Computed values

ordered AlAs0.5Sb0.5 (P-4m2, No. 115) | DFT (r2SCAN) | m_e*: 0.19 mₑ
TiWN (R3m, No. 160), at the lattice parameters of WMoN | DFT (r2SCAN) | resistivity–mean free path product in the basal plane: 10.76 10⁻¹⁶ Ω m² | ρλ along the c-axis: 6.993 10⁻¹⁶ Ω m²
PbSnTe2 (P4/mmm, No. 123) | PBE0 (remark: doubtful: it includes the strain energy of another functional's geometry) | mixing energy relative to PbTe and SnTe in the Fm-3m structure: 15.18 meV/atom
half-Heusler PtMgSb | DFT-PBEsol | c44: 40.86 GPa | Poisson's ratio (Voigt–Reuss–Hill average): 0.336 | aggregate compressional wave velocity V_P: 4.089 km s⁻¹ | S-wave velocity of the polycrystalline material: 2.034 km s⁻¹ | θ_D^el: 248.0 K
B4 MgSe, (0001) in-plane biaxial strain of +2%, no out-of-plane cell relaxation | PET-OMat-S+D3(BJ) (machine-learned potential) | ΔE vs. the undeformed cell: 7.022 meV/atom | half-trace of the in-plane stress tensor (compression negative): 2.082 GPa
wurtzite ZnTe (P63mc, No. 186) | DFT (LDA) | c33: 111.2 GPa | c44: 20.80 GPa | Poisson's ratio (Voigt–Reuss–Hill average): 0.304 | aggregate compressional wave velocity V_P: 3.905 km s⁻¹ | S-wave velocity of the polycrystalline material: 2.073 km s⁻¹ | θ_D^el: 229.9 K [experimental value: ZnTe (F-43m): Poisson's ratio = 0.3 (isotropic average of measured elastic constants), longitudinal speed of sound = 3.8 km/s (298 K), Debye temperature = 223 K]
w-AlN, under 4 GPa | MEAM (force field) (remark: without LO-TO splitting) | highest Γ-point phonon frequency: 830 cm⁻¹ [experimental value: AlN (F-43m): highest zone-centre phonon = 646 cm⁻¹ (film, infrared spectroscopic ellipsometry)]
La3Ca (Pm-3m, No. 221) | DFT-PBEsol | electronic DOS in a window of about ±0.4 eV centered on the Fermi energy: 1.518 states/eV per atom | Hill-averaged shear modulus G_H: 14.95 GPa | E_VRH: 37.70 GPa | largest normal-mode wavenumber at the simulation cell's Brillouin-zone center: 158.8 cm⁻¹ | ΔH_mix from the Fm-3m end members Ca and La: 65.07 meV/atom | Poisson's ratio (Voigt–Reuss–Hill average): 0.261
c-BN, uniaxial strain ∥ [001]: +2.4% | DFT-PBE | calculated band gap: 4.19 eV [experimental value: unstrained BN (cubic, F-43m): band gap = 6.4 eV]
anatase TiO2 (I41/amd, No. 141) | PET-OMAD-S (machine-learned potential) | Hill-averaged shear modulus G_H: 54.04 GPa | E_VRH: 148.1 GPa | c11: 359.6 GPa | c12: 143.7 GPa | c13: 148.4 GPa | c33: 196.8 GPa [experimental value: TiO2 (rutile, P42/mnm): shear modulus = 115 GPa (isotropic average); TiO2 (tetragonal): Young's modulus = 287 GPa (polycrystal, 293 K)]
rock salt TiN, uniaxial strain ∥ [111]: +2.4% | GFN1-xTB (tight binding) (remark: without LO-TO splitting) | highest Γ-point phonon frequency: 277 cm⁻¹
PtIr3 (Pm-3m, No. 221) | DFT-PBEsol | formation energy from the elements: 0.09 eV atom⁻¹
Ta2Ag (P-3m1), on the lattice of Mo2Ag | DFT (LDA) | electronic DOS in a window of about ±0.2 eV centered on the Fermi energy: 0.912 states/eV per atom | mean Fermi velocity ⟨v_F⟩: 3.734 10⁵ m/s
SnZnO2 (I-42d) | DFT (r2SCAN) | m_e*: 0.41 mₑ
Mg2Si (Fm-3m) | DFT-PBEsol | aggregate compressional wave velocity V_P: 7.676 km s⁻¹ | S-wave velocity of the polycrystalline material: 4.822 km s⁻¹ | θ_D^el: 572.5 K [experimental value: Debye temperature = 578 K (from elastic constants, from measured elastic constants)]
BeHg3Te4 (P-43m) | PET-OMAD-S (machine-learned potential) | atomic volume: 30.9 A^3/atom
CdZnS2 (P-4m2), at 0.5 GPa | DFT (LDA) | hole effective mass m_h* harmonically averaged over directions: 0.298 mₑ
C15 Pt2Y | SevenNet-0 (machine-learned potential) | formation energy from the elements: -1.10 eV atom⁻¹
rock-salt BaSe (Fm-3m), -0.75% biaxial strain in the (001) plane | DFT-PBEsol | bulk modulus K: 43 GPa [experimental value: unstrained BaSe (Fm-3m): bulk modulus = 39.6 GPa (298 K, isothermal)]
L12 Al3Lu | PET-OMat-S (machine-learned potential) | lowest zone-center optical phonon frequency (negative if imaginary): 181.1 cm⁻¹
CsCl-type AgMg, (110) biaxial strain, ε = +2.4% | PET-OMAD-S (machine-learned potential) | atomic volume: 18.2 A^3/atom [experimental value: unstrained AgMg (Pm-3m): volume = 17.64 Å³/atom (diffraction)]
TaW2C3 (P-6m2, No. 187) | DFT-PBEsol | lowest zone-center optical phonon frequency (negative if imaginary): 127.2 cm⁻¹ | phonon contribution to the basal-plane electrical resistivity at 300 K: 17.92 μΩ cm | c-axis ρ_e-ph at 300 K: 73.35 μΩ cm | electron-phonon coupling parameter: 0.375 | electron mean free path λ (300 K): 6.433 nm
B20 AlPt | DFT (LDA) | electronic DOS in a window of about ±0.2 eV centered on the Fermi energy: 0.209 states/eV per atom
rutile SnO2 (P42/mnm), -1% uniaxial strain along [001] | rigid-ion Morse (force field) | atomic volume: 11.9 A^3/atom [experimental value: unstrained SnO2 (P42/mnm): volume = 11.92 Å³/atom (diffraction)]
YTlSe2 (R-3m) | PET-OMAD-S (machine-learned potential) (remark: without LO-TO splitting) | highest Γ-point phonon frequency: 198 cm⁻¹
Ga2BaH2 (P-3m1, No. 164) | DFT-PBE | electronic DOS in a window of about ±0.2 eV centered on the Fermi energy: 0.059 states/eV per atom
D022 Al3Ti (I4/mmm, No. 139) | DFT (r2SCAN) | phonon contribution to the basal-plane electrical resistivity at 300 K: 9.249 μΩ cm | c-axis ρ_e-ph at 300 K: 10.10 μΩ cm | electron-phonon coupling parameter: 0.169 | electron mean free path λ (300 K): 16.02 nm [experimental value: Al3Ti (I4/mmm): resistivity = 20 μΩ cm (film, approximate value)]
rock salt TaC (Fm-3m, No. 225) | DFT (r2SCAN) | electron-phonon coupling parameter: 0.994 | electron mean free path λ (300 K): 3.567 nm [experimental value: electron–phonon coupling constant = 0.62]
Al2GaSb2As (I-4m2, No. 119) | PET-MAD-S 1.6 (machine-learned potential) (remark: without LO-TO splitting) | highest Γ-point phonon frequency: 350 cm⁻¹
inverse perovskite InSc3C | DFT-PBE | atomic volume: 18.8 A^3/atom
cubic BAs (F-43m), +1% biaxial strain in the (001) plane | GFN1-xTB (tight binding) | hole effective mass m_h* harmonically averaged over directions: 0.198 mₑ | ΔE vs. the undeformed cell: 2.605 meV/atom | half-trace of the in-plane stress tensor (compression negative): 3.120 GPa
SnAuLi2 (F-43m, No. 216) | PET-OMAD-S (machine-learned potential) | Hill-averaged shear modulus G_H: 24.19 GPa | E_VRH: 64.36 GPa | c11: 73.29 GPa | c12: 58.03 GPa | c44: 49.72 GPa | Poisson's ratio (Voigt–Reuss–Hill average): 0.330